Computed values

When a two-dimensional (2D) nanosheet of InGaSe₂ (indium gallium selenide) is calculated with PBE (remark: doubtful), the electron affinity (EA) is 4.56 eV.
We ran PBE+D3 on Na₂CuF₄ (sodium copper fluoride) [P2₁/c, No. 14] (+1.5% (100) biaxial strain) (remark: doubtful) and found that its CBM effective mass is 4.52 m₀.
When Ta₂SnCGe₂ [I4̄m2, No. 119] is calculated with LDA (remark: doubtful: it includes the strain energy of another functional's geometry), the formation energy is 0.31 eV atom⁻¹.
We ran PBEsol on AuMnSb [I-4m2] and found that its bulk elastic modulus is 97 GPa.
We ran PBE on Ni₁₆Zr₆Si₇ G-phase and found that its unit-cell parameter a is 11.45 Å. Experiment gives Ni16Zr6Si7 (Fm-3m) a = 11.464 Å (Th6Mn23 type (G phase)).
When HfZrO4 [P-4m2] (+1.6% uniaxial strain along [110]) is calculated with WC, the computed smallest valence-to-conduction band gap at the same k-point is 4.170 eV.
We ran MACE-MPA-0 (machine-learned potential) on CrFe₂Al intermetallic [Fm3̄m, No. 225] and found that its formation energy is -0.17 eV atom⁻¹.
We ran LDA on Al₂PAs [R3m, No. 160] and found that its computed smallest valence-to-conduction band gap at the same k-point is 2.120 eV.
We ran PBE on a two-dimensional (2D) nanosheet of GeBiSbTe₄ (under an in-plane biaxial strain of -2%) and found that its average nearest-neighbor distance is 2.989 Å, its geometric thickness (center to center of the outermost atoms) is 11.46 Å, its shortest center-to-vertex distance in the Bi coordination polyhedron is 3.043 Å and its maximum distance from Bi to its first-shell neighbors is 3.261 Å.
When Mg₃Zn₂O₅ (magnesium zinc oxide) [R3̄m, No. 166] (uniaxial strain ε = +3% along [0001]) is calculated with PBE, the avg. transverse strain ε_T is -0.574 %.
When GaAlP₂ (gallium aluminum phosphide) [P4̄m2, No. 115] is calculated with r2SCAN+rVV10, the mean atomic volume is 20.2 Å³/atom.
We ran PBE on SnCdTe2 [R-3m] (on the lattice of SnZnTe2) and found that its N(E) within ~0.2 eV of E_F is 0.251 states/eV per atom and its average v_F is 6.653 10⁵ m/s.
When bixbyite La₂O₃ (+0.8% (111) biaxial strain) is calculated with PET-MAD-S 1.6 (machine-learned potential), the strain-induced change in total energy is 1.183 meV atom⁻¹ and the mean in-plane normal stress in the tension-positive convention is 1.315 GPa.
When In₇AlP₈ (indium aluminum phosphide) [P4̄2m, No. 111] is calculated with PBE, the mean atomic volume is 25.6 Å³/atom.
When GaInSe₂Te [R3m, No. 160] (at p = 1 GPa) is calculated with LDA, the N(E) within ~0.2 eV of E_F is 0.281 states/eV per atom.
When NaAgCl2 [P-3m1] is calculated with PW91 (remark: doubtful: it includes the strain energy of another functional's geometry), the formation energy is -1.17 eV atom⁻¹.
We ran PBE+D3(BJ) on WMoS2Se2 [P-6m2] (+1.5% uniaxial strain along [1-100], other dimensions held) and found that its average nearest-neighbor distance is 2.469 Å, its shortest center-to-vertex distance in the Mo coordination polyhedron is 2.515 Å and its maximum distance from Mo to its first-shell neighbors is 2.524 Å.
We ran PET-MAD-S 1.6 (machine-learned potential) on AlGa₂BN₄ [Cm, No. 8] and found that its mean atomic volume is 9.7 Å³/atom.
We ran GFN1-xTB (tight binding) on Ge₇C [Amm2, No. 38] and found that its mean atomic volume is 21.5 Å³/atom.
We ran PBEsol on Cr₃Ga intermetallic [Pm3̄n, No. 223] and found that its mass density is 7.982 g/cm3, its average nearest-neighbor distance is 2.340 Å, its unit-cell parameter a is 4.545 Å and its Cr-site bond length averaged over the 14 nearest neighbours is 2.641 Å. Measurements on it find a = 4.652 Å.
When Ba₃ZrTi₂O₉ (barium zirconium titanium oxide) [Pmm2, No. 25] is calculated with optB88-vdW, the computed smallest valence-to-conduction band gap at the same k-point is 2.530 eV.
When MgAl₂ intermetallic [Fmmm, No. 69] is calculated with r2SCAN, the mean atomic volume is 17.8 Å³/atom.
We ran PET-OMat-S (machine-learned potential) on KPd2O3 [R-3m] (-0.5% biaxial strain in the (0001) plane) and found that its strain-induced change in total energy is 0.416 meV atom⁻¹ and its mean in-plane normal stress in the tension-positive convention is -0.772 GPa.
We ran r2SCAN on In₅P₃As₂ [Cm, No. 8] (uniaxial strain ε = -1.2% along [010]) and found that its unit-cell parameter a is 14.05 Å, its b is 4.184 Å, its c-axis lattice parameter is 10.39 Å, its mass density is 5.090 g/cm3, its average nearest-neighbor distance is 2.571 Å and its shortest center-to-vertex distance in the As coordination polyhedron is 2.619 Å.
We ran LDA on GeO [Cmc2₁, No. 36] (at p = 4 GPa) and found that its CBM effective mass is 0.30 m₀.
When Co₃NiSi₈ (cobalt nickel silicide) [C2/m, No. 12] (-1% (001) biaxial strain) is calculated with PBE, the N(E) within ~0.4 eV of E_F is 0.262 states/eV per atom, the strain-induced change in total energy is 2.250 meV atom⁻¹ and the mean in-plane normal stress in the tension-positive convention is -2.735 GPa.
We ran PET-OMat-S (machine-learned potential) on TiMoCo₂ intermetallic [Cmmm, No. 65] and found that its arithmetic mean of the Voigt and Reuss shear moduli is 59.61 GPa, its Young's modulus E in the Hill approximation is 162.9 GPa, its Poisson's ratio (Voigt–Reuss–Hill average) is 0.366, its longitudinal sound velocity v_l (polycrystalline) is 5.805 km s⁻¹, its v_t (polycrystal) is 2.666 km s⁻¹ and its Debye temperature from elastic constants is 380.8 K.
We ran MACE-MPA-0 (machine-learned potential) on Sc₂RuBiO₆ (scandium ruthenium bismuth oxide) [R3, No. 146] and found that its arithmetic mean of the Voigt and Reuss shear moduli is 41.94 GPa, its Young's modulus E in the Hill approximation is 114.2 GPa, its elastic constant C11 is 199.2 GPa, its elastic constant C12 is 120.0 GPa, its elastic constant C13 is 108.0 GPa and its elastic constant C33 is 173.8 GPa.
We ran rigid-ion Morse (force field) on MgZn₄O₅ (magnesium zinc oxide) [P3m1, No. 156] (+3% [11̄00] uniaxial strain, lateral dimensions fixed) and found that its strain-induced change in total energy is 6.517 meV atom⁻¹ and its stress along the uniaxial loading direction (positive for tension) is 5.861 GPa.
When Hg₃S₂Te [I4/mmm, No. 139] is calculated with LDA, the formation energy is -0.10 eV atom⁻¹.
We ran PW91 on InAl₂P₃ (indium aluminum phosphide) [Pmm2, No. 25] (-2.4% (010) biaxial strain) and found that its computed E_gap is 1.27 eV.
When VAl₅ intermetallic [R3̄c, No. 167] (+2% (0001) biaxial strain) is calculated with PBE, the N(E) within ~0.4 eV of E_F is 0.376 states/eV per atom, the strain-induced change in total energy is 7.188 meV atom⁻¹ and the mean in-plane normal stress in the tension-positive convention is 3.526 GPa.